crystal  system  method  mean atomic volume [Å3/atom]  measured
ZB InP  biaxially strained by -1.5% in the (111) plane  DFT-PBE  25.7  unstrained InP (F-43m): volume 25.41 Å³/atom (diffraction)